DFT results

CdMnTe2 [Pm] by LDA (VWN) -> net magnetic moment 0.00 μB/atom
Ir2P [Fm-3m] by PBE -> density of states within about 0.2 eV of the Fermi level 0.307 states/eV per atom, mean Fermi velocity 9.671 10⁵ m/s, shear modulus (Hill average) 85.71 GPa, Young's modulus (Hill average) 233.5 GPa, elastic constant C11 585.1 GPa, elastic constant C12 130.8 GPa
hexagonal close-packed Sn, at 1.5 GPa by GFN1-xTB (tight binding) -> volume 19.9 Å³/atom; vs expt.: Sn (I41/amd) at ambient pressure: volume 27.05 Å³/atom (diffraction)
MnZnSe2 [C2/m], +2% biaxial strain in the (001) plane, other dimensions held by LDA -> largest spin moment on one atom 4.491 μB
half-Heusler TiNiSn by LDA -> bulk modulus 158 GPa; vs expt.: bulk modulus 124.9 GPa
ordered InTe0.5Se0.25S0.25 [P3m1], P3m1 order with 12% unlike pairs by PBE+D4 (remark: doubtful: it includes the strain energy of another functional's geometry) -> formation energy -0.37 eV/atom
PbGeSi14 [P-4m2] by GFN1-xTB (tight binding) -> elastic constant C44 48.25 GPa, Poisson's ratio (Hill average) 0.283, longitudinal speed of sound in a polycrystal 6.471 km/s, transverse speed of sound in a polycrystal 3.562 km/s, elastic Debye temperature 414.7 K
SrBi2O6 [P-31m], -3% uniaxial strain along [0001] by PBEsol (remark: without LO-TO splitting) -> highest zone-center phonon frequency 565 cm-1
ordered SrZr0.5Hf0.5O3 [Amm2], at 2 GPa by PBE -> volume 14.2 Å³/atom
B3PSb2 [P3m1], +2% biaxial strain in the (0001) plane by HSE06+D3(BJ) -> theoretical smallest direct gap 1.357 eV
Y3Cr5GeO14 [P3] by PBE+U -> lattice constant a 7.905 Å, lattice constant c 5.293 Å
LuNbO4 [P-4m2] by r2SCAN -> lattice constant a 3.551 Å, lattice constant c 5.337 Å, density 8.190 g/cm³, mean distance to the nearest neighbour 2.071 Å, shortest distance from O to its first shell of neighbours 2.005 Å, longest distance from O to its first shell of neighbours 2.570 Å
Zn3Cu5O8 [P4mm] by PBE+D3(BJ) -> formation energy -0.59 eV/atom
PbGeO4 [Cmmm] by SevenNet-0 (machine-learned potential) -> formation energy -1.16 eV/atom
ordered AlP0.25As0.75 [P-4m2] by AM05 -> volume 22.3 Å³/atom
zinc-blende ZnS [F-43m], -0.8% uniaxial strain along [001] by PBEsol -> hole mass (harmonic mean over directions) 0.354 m_e, energy relative to the unstrained cell 0.261 meV/atom, uniaxial stress, positive in tension -0.454 GPa; vs expt.: unstrained ZnS (zincblende, F-43m): hole mass 0.59 m_e (300 K)